* NiAu2CuSn2 (Immm, no. 71), at a pressure of 16 GPa: rev-vdW-DF2 V/N 16.0 A^3/atom
* Sc3AuIn2Al3 (P-62m): PET-OMAD-S (machine-learned potential) V/N 19.5 A^3/atom
* ZrSiO4 (F-43m, no. 216): LDA V/N 22.8 A^3/atom [expt.: ZrSiO4 (I41/amd): volume = 10.88 Å³/atom (diffraction)]
* In3PAs2 (Imm2, no. 44): rMS-RPBEl V/N 28.2 A^3/atom